First-principles data

crystal, symmetry, system, method, result, measured
Hf2Zr3Ti2N7, "C2/m, no. 12", -2% [001] uniaxial strain, DFT-PBEsol, lattice parameter a 10.51 angstrom; b-axis length 3.161 angstrom; c lattice constant 9.247 angstrom; theoretical density 8.960 g/cm^3; mean nearest-neighbor separation 2.156 angstrom; minimum first-shell distance around Zr 2.224 angstrom, -
Ti3Co3Ge2Si, "P-62m, no. 189", -, DFT-PBE, lattice parameter a 6.164 angstrom; c lattice constant 3.691 angstrom; theoretical density 6.749 g/cm^3; mean nearest-neighbor separation 2.450 angstrom; minimum first-shell distance around Ti 2.607 angstrom; longest Ti–neighbour distance in the first coordination sphere 3.189 angstrom, -
CsAuAgCl3, "Ama2, no. 40", -, DFT-PBE, lattice parameter a 6.224 angstrom; b-axis length 14.36 angstrom; c lattice constant 9.387 angstrom; theoretical density 4.309 g/cm^3; mean nearest-neighbor separation 2.662 angstrom; minimum first-shell distance around Au 2.332 angstrom, -
cadmium tetraphosphide, "P21/c, no. 14", -, DFT-PBEsol, lattice parameter a 5.232 angstrom; b-axis length 5.121 angstrom; c lattice constant 7.602 angstrom; theoretical density 3.902 g/cm^3; mean nearest-neighbor separation 2.270 angstrom; lattice angle β of the conventional cell 99.10 deg, "a = 5.27, b = 5.19, c = 7.66 Å (X-ray diffraction, on the paper's own axes), density = 3.9 g/cm³ (monoclinic)"
ZrWO5, "I4mm, no. 107", under 4.5 GPa, DFT-PBEsol, lattice parameter a 5.279 angstrom; c lattice constant 9.456 angstrom; theoretical density 4.475 g/cm^3; mean nearest-neighbor separation 1.854 angstrom; minimum first-shell distance around Zr 1.974 angstrom; longest Zr–neighbour distance in the first coordination sphere 2.001 angstrom, -
Mg3H4Se5, "P-3m1, no. 164", -, PBE+D3(BJ), lattice parameter a 4.063 angstrom; c lattice constant 15.08 angstrom; theoretical density 3.633 g/cm^3; mean nearest-neighbor separation 1.891 angstrom; minimum first-shell distance around Mg 2.664 angstrom; longest Mg–neighbour distance in the first coordination sphere 2.819 angstrom, -
Tb2Ni3Zn4Ga5, "Cmcm, no. 63", -, DFT-PBE, lattice parameter a 12.77 angstrom; b-axis length 7.515 angstrom; c lattice constant 9.308 angstrom, -
BaSrRu2O6, "Imm2, no. 44", -, DFT-PBEsol, lattice parameter a 5.567 angstrom; b-axis length 7.875 angstrom; c lattice constant 5.610 angstrom; theoretical density 7.064 g/cm^3; mean nearest-neighbor separation 2.099 angstrom, -
AlB3N4, "Imm2, no. 44", under 1 GPa, PBE+D3(BJ), lattice parameter a 2.635 angstrom; b-axis length 12.87 angstrom; c lattice constant 4.701 angstrom; theoretical density 2.406 g/cm^3; mean nearest-neighbor separation 1.498 angstrom; minimum first-shell distance around Al 1.659 angstrom, -
zinc-blende GaSb, F-43m, -, DFT-PBEsol, lattice parameter a 6.115 angstrom; theoretical density 5.563 g/cm^3; mean nearest-neighbor separation 2.648 angstrom, "a = 6.096 Å (cubic, 300 K), density = 5.61 g/cm³ (cubic)"
TaWS2Se2, "P-6m2, no. 187", +1.6% [11-20] uniaxial strain, PBE+D3(BJ), lattice parameter a 3.285 angstrom; c lattice constant 12.39 angstrom; theoretical density 8.327 g/cm^3; mean nearest-neighbor separation 2.497 angstrom; minimum first-shell distance around S 2.430 angstrom; longest S–neighbour distance in the first coordination sphere 2.446 angstrom, -
hexagonal-diamond Ge, P63/mmc, -, DFT-PBEsol, lattice parameter a 4.006 angstrom; c lattice constant 6.606 angstrom; theoretical density 5.254 g/cm^3; mean nearest-neighbor separation 2.458 angstrom; minimum first-shell distance around Ge 2.458 angstrom; longest Ge–neighbour distance in the first coordination sphere 2.473 angstrom, "Ge (P63/mmc): a = 3.986, c = 6.577 Å (nanostructure, synchrotron X-ray diffraction); Ge (diamond, Fd-3m): density = 5.36 g/cm³ (293 K)"